Computed values

Experimentally, Al2GaN3 (alloy, P63mc) has a band gap of 4.87 eV (film, optical transmittance and reflectance).
Task: estimate the GLLB-SC result for Al₂GaN₃ [I4/mmm] (+0.8% biaxial strain in the (001) plane).
Answer: computed Eg^dir 4.910 eV

Task: estimate the PBEsol result for Pd₃Se₂ [R32].
Answer: ρ(300 K) 22.7 μΩ-cm

Task: estimate the PET-OMAD-S (machine-learned potential) result for As₂Be₂GeSb₂Sn [C2] (remark: without LO-TO splitting).
Answer: highest phonon wavenumber at q = 0 (without LO–TO splitting) 517 cm⁻¹

Task: estimate the SOGGA result for CoPd₇ [Fm3̄m] (remark: doubtful).
Answer: magnetic moment 0.58 μ_B/atom